Simulation summary

r²SCAN predicts that molybdenum disilicide (MoSi2) [P4/mmm, #123] (constrained to the MoAl2 lattice) has an avg. NN distance r_NN of 2.658 Å and an average Si-site bond length (6 nearest neighbors) of 2.687 Å.
HSE06 gives Al2HfZn3 [P4/mmm, #123] an electronic DOS in a window of about ±0.2 eV centered on the Fermi energy of 0.363 states/eV per atom.
SevenNet-l3i5 (machine-learned potential) gives Ba2MoO4 [I4/mmm, #139] (remark: without LO-TO splitting) an ω_max(Γ) of 527 cm⁻¹.
r²SCAN gives Cd2MnS3 [P63mc, #186] ((11-20) biaxial strain, ε_∥ = +3%, ε_⊥ = 0) (remark: not the ground state) a magnetic moment of 0.8 μB/atom.
r²SCAN predicts that Mg2ZnAs2 [P3m1, #156] (biaxially strained by -2.25% in the (0001) plane) has a perpendicular strain ε_⊥ along the (0001) normal of 1.350 %.
PET-OMAD-S (machine-learned potential) predicts that GaAlP2 [Pmm2] (remark: without LO-TO splitting) has an ω_max(Γ) of 442 cm⁻¹.
PBEsol predicts that TiMo2AlC2 [P63/mmc, #194] (remark: without LO-TO splitting) has an ω_max(Γ) of 726 cm⁻¹. As measured, it has a highest zone-centre phonon of 704.2 cm⁻¹ (powder, Raman).
HSE06 predicts that magnesium selenide (MgSe) [R3m, #160] has a theoretical bandgap of 3.6 eV. As measured, MgSe (zinc blende, F-43m) has a band gap of 4.05 eV (300 K).
HSE06 predicts that NiSn [P63/mmc, #194] (constrained to the AuSn lattice) has a theoretical bandgap of 0.0 eV.
optB88-vdW predicts that PbSnSSe [P2/m, #10] ([100] axis strained uniaxially by -1.5%) has an E_strain of 0.913 meV atom⁻¹ and a stress along the uniaxial loading direction (positive for tension) of -0.723 GPa.
PBEsol predicts that SrAg2In [F-43m] has an electronic DOS in a window of about ±0.2 eV centered on the Fermi energy of 0.608 states/eV per atom, a single-crystal elastic constant C11 of 50.45 GPa, a single-crystal elastic constant C12 of 51.93 GPa, a single-crystal elastic constant C44 of -10.73 GPa, a free-carrier plasma energy averaged over all directions of 5.387 eV and a ρ_0λ averaged over transport directions of 11.84 10⁻¹⁶ Ω m².
r²SCAN predicts that Sr2N2Cl [C2/c, #15] (biaxially strained by -1% in the (001) plane) has a theoretical bandgap of 0.0 eV.
rVV10 predicts that BiSb3S6 [Cm, #8] (under 0.5 GPa pressure) has a change in cell volume of -1.777 %.
HSE06 predicts that BaTl2Se4 [Cccm, #66] has an electron effective mass m* of 0.35 m_0.
r²SCAN gives Ag2CuSbTe4 [I-42m, #121] (+2% [100] uniaxial strain, lateral dimensions fixed) (remark: without LO-TO splitting) an ω_max(Γ) of 164 cm⁻¹.
r2SCAN+rVV10 predicts that PdNiGe2 [Pmc21] has a theoretical bandgap of 0.0 eV.
PET-MAD-S 1.6 (machine-learned potential) predicts that ordered AlAs0.5Sb0.5 [R3m, #160] has a K_0 of 58 GPa.
mBJ predicts that HgZn2S2Te [P3m1, #156] has an electron effective mass m* of 0.19 m_0.
GFN1-xTB (tight binding) predicts that In2Ga2As3Sb [P3m1, #156] (biaxially strained by -0.5% in the (0001) plane) (remark: without LO-TO splitting) has an ω_max(Γ) of 250 cm⁻¹.
PBEsol predicts that TiAuIn [F-43m, #216] (biaxially strained by +1% in the (001) plane) has an average volume per atom of 20 Å³ per atom.
r2SCAN+SOC gives Al4P3Sb [R3m] an average volume per atom of 23 Å³ per atom.
SCAN predicts that Sn2GeSi9 [P3m1] has a formation energy of 0.1 eV per atom.
vdW-DF2 gives ilmenite-type sodium niobate [R-3, #148] (biaxially strained by -1% in the (0001) plane) an average volume per atom of 13 Å³ per atom. When unstrained NaNbO3 (R-3) is measured, the volume is 12.83 Å³/atom (diffraction).
r²SCAN gives MgMn3AuSn [R3m, #160] (remark: not the ground state; doubtful) a mass density of 9.370 g/cm3, an avg. NN distance r_NN of 2.514 Å, a cell parameter a of 4.752 Å, a lattice parameter c of 13.72 Å, an average bond length from Mn to its 6 closest atoms of 2.470 Å and an average bond length from Au to its 6 closest atoms of 2.667 Å.
MACE-MPA-0 (machine-learned potential) gives LaY2Au2Zn [I4mm, #107] a polycrystalline shear modulus in the Voigt-Reuss-Hill approximation of 20.20 GPa, a Young's modulus (Voigt–Reuss–Hill average) of 54.94 GPa, a highest Γ-point phonon frequency of the simulation cell of 138.8 cm⁻¹, a mixing energy relative to Y3Au2Zn and La3Au2Zn in the P4/mmm structure of 16.97 meV atom⁻¹, a ν (Hill average) of 0.360 and a longitudinal wave speed c_L in a polycrystal of 3.256 km s⁻¹.
N12 predicts that Cd2Zn3S2Te3 [R3m, #160] (remark: doubtful: the gap is so narrow that the bands may be inverted) has a directionally averaged hole effective mass (harmonic mean) of 0.218 m_0.
r²SCAN predicts that Cd3MgS2Se2 [P3m1, #156] has a formation energy of -1.0 eV per atom.
DD-r2SCANH gives wolframite-type magnesium molybdate a theoretical direct band gap of 4.752 eV. Experiment gives MgMoO4 (C2/m) an optical gap of 4.97 eV (the energy at which the edge's Urbach tails converge, from 100 to 500 K, by optical absorption, on a single crystal).
HISS gives aluminium phosphate (AlPO4) [P21, #4] (biaxially strained by +1.2% in the (001) plane) a theoretical bandgap of 8.2 eV. Measurements on unstrained AlPO4 (phase not stated) find an optical gap of 8.1 eV.
r²SCAN predicts that FeSi-type PtAl ((111) biaxial strain, ε_∥ = +1.6%, ε_⊥ = 0) has a lowest zone-center optical phonon frequency (negative if imaginary) of 88.20 cm⁻¹.
r²SCAN gives Rb3AuI2 [Immm, #71] (remark: without LO-TO splitting) an ω_max(Γ) of 87 cm⁻¹.
r²SCAN predicts that VIrSi [F-43m] has a cell parameter a of 5.717 Å, a mass density of 9.643 g/cm3 and an avg. NN distance r_NN of 2.475 Å.